Computed values

compound, space group, system, functional, remark, result, experimental value
CsCl-type LaTl, -, "neutral lanthanum vacancy, 32-atom cell", r2SCAN, -, density of electronic states g(E) within roughly 0.4 eV on either side of the Fermi level 0.786 states/eV per atom, -
tetragonal MgNNi, P4_2/mmc, "manganese atom occupying a magnesium lattice site, 1 in 8", OFR2, -, density of electronic states g(E) within roughly 0.4 eV on either side of the Fermi level 0.516 states/eV per atom; DOS spin polarization near E_F -17.72 %; total spin magnetic moment of the cell 1.541 μ_B; largest local spin magnetic moment μ_spin 2.756 μ_B, -
monoclinic Hf3S2SeTe3, Cm, -, HSE06+D3(BJ), -, density of electronic states g(E) within roughly 0.4 eV on either side of the Fermi level 0.080 states/eV per atom, -
rhombohedral Re3S4TaTe4, R3m, "antimony atom occupying a tellurium lattice site (next to 3 Re), 1 in 16", LDA, -, density of electronic states g(E) within roughly 0.4 eV on either side of the Fermi level 0.426 states/eV per atom, -
rhombohedral GaIn8Mg6, R-3, -, OFR2, -, density of electronic states g(E) within roughly 0.4 eV on either side of the Fermi level 0.410 states/eV per atom, -
tetragonal Ni2RuSc5, I4/mcm, "neutral nickel vacancy, 32-atom cell", r2SCAN, -, density of electronic states g(E) within roughly 0.4 eV on either side of the Fermi level 0.861 states/eV per atom, -
tetragonal Pt6SnZr, P4/mmm, "antimony atom occupying a tin lattice site, 1 in 4", r2SCAN, -, density of electronic states g(E) within roughly 0.4 eV on either side of the Fermi level 0.301 states/eV per atom, -
monoclinic Cu8In3Sn, Cm, "neutral indium vacancy (next to 12 Cu and 4 In), 36-atom cell", HSE06, -, density of electronic states g(E) within roughly 0.4 eV on either side of the Fermi level 0.240 states/eV per atom, -
Hf2Ge, I4/mcm, "Al substituting for Ge, 1 in 8", rev-vdW-DF2, -, density of electronic states g(E) within roughly 0.4 eV on either side of the Fermi level 0.515 states/eV per atom, -
rhombohedral Cu9MgSn2, R-3m, "zinc atom occupying a copper lattice site (site 1 of 3), 11.1% Zn", r2SCAN, -, density of electronic states g(E) within roughly 0.4 eV on either side of the Fermi level 0.296 states/eV per atom, -
tetragonal Co2B (dicobalt boride), I4/mcm, -, LDA, -, density of electronic states g(E) within roughly 0.4 eV on either side of the Fermi level 1.115 states/eV per atom; DOS spin polarization near E_F -42.83 %; largest local spin magnetic moment μ_spin 0.830 μ_B, "ordered moment = 0.81 μB (single crystal, for Co, magnetometry)"
monoclinic C5Ta3V2, C2/m, "phosphorus atom occupying a carbon lattice site (next to 3 Ta and 3 V), 1 in 15", r2SCAN, -, density of electronic states g(E) within roughly 0.4 eV on either side of the Fermi level 0.349 states/eV per atom, -
tetragonal Al5CoY, P4/mmm, "germanium atom occupying an aluminum lattice site (12-fold site), 1 in 20", HSE06, "doubtful: the k-mesh, or the interpolation on it, may be too coarse", density of electronic states g(E) within roughly 0.4 eV on either side of the Fermi level 0.257 states/eV per atom, -
cubic S8Sc6Zr, Fm-3m, "chlorine atom occupying a sulfur lattice site (6-fold site), 1 in 32", r²SCAN+D3(BJ)+SOC, -, density of electronic states g(E) within roughly 0.4 eV on either side of the Fermi level 0.489 states/eV per atom, -
tetragonal InPt2ScSr, I-4m2, "neutral platinum vacancy, 25-atom cell", r2SCAN, -, density of electronic states g(E) within roughly 0.4 eV on either side of the Fermi level 0.642 states/eV per atom, -
tetragonal AgCuSc4, P4/mmm, "platinum atom occupying a copper lattice site, 1 in 4", GAM, -, density of electronic states g(E) within roughly 0.4 eV on either side of the Fermi level 1.462 states/eV per atom; total spin magnetic moment of the cell 0.022 μ_B; largest local spin magnetic moment μ_spin 0.010 μ_B, -
monoclinic Hf2STe3, C2/m, "neutral hafnium vacancy (8-fold site), 36-atom cell", r²SCAN+D3(BJ), -, density of electronic states g(E) within roughly 0.4 eV on either side of the Fermi level 0.278 states/eV per atom, -
tetragonal Ag3Au12Zn, P4/mmm, -, r²SCAN+SOC, -, density of electronic states g(E) within roughly 0.4 eV on either side of the Fermi level 0.282 states/eV per atom, -
Mn3Ru3ZnP4, P-6m2, "Se substituting for P (9-fold site), 1 in 12", r2SCAN, -, density of electronic states g(E) within roughly 0.4 eV on either side of the Fermi level 0.454 states/eV per atom; DOS spin polarization near E_F -12.18 %; total spin magnetic moment of the cell 26.82 μ_B; largest local spin magnetic moment μ_spin 3.214 μ_B, -
tetragonal Ca2NiPt3Si4, P-4m2, "neutral nickel-on-silicon antisite (site 1 of 3), 30-atom cell", HSE06, -, density of electronic states g(E) within roughly 0.4 eV on either side of the Fermi level 0.421 states/eV per atom, -
hexagonal Sb3Y5, P6_3/mcm, "lutetium atom occupying an yttrium lattice site (15-fold site), 1 in 20", SOGGA11, -, density of electronic states g(E) within roughly 0.4 eV on either side of the Fermi level 0.818 states/eV per atom, -
tetragonal Mg5SrY4, P4/mmm, "hafnium atom occupying an yttrium lattice site (next to 8 Mg and 6 Y), 1 in 16", r2SCAN, -, density of electronic states g(E) within roughly 0.4 eV on either side of the Fermi level 0.922 states/eV per atom, -
tetragonal CGe2, I4_1/amd, "neutral interstitial oxygen atom, 30-atom cell", PBEsol, -, density of electronic states g(E) within roughly 0.4 eV on either side of the Fermi level 0.151 states/eV per atom, -
tetragonal Ag6Al2La, P4/mmm, -, optB88-vdW, -, density of electronic states g(E) within roughly 0.4 eV on either side of the Fermi level 0.432 states/eV per atom, -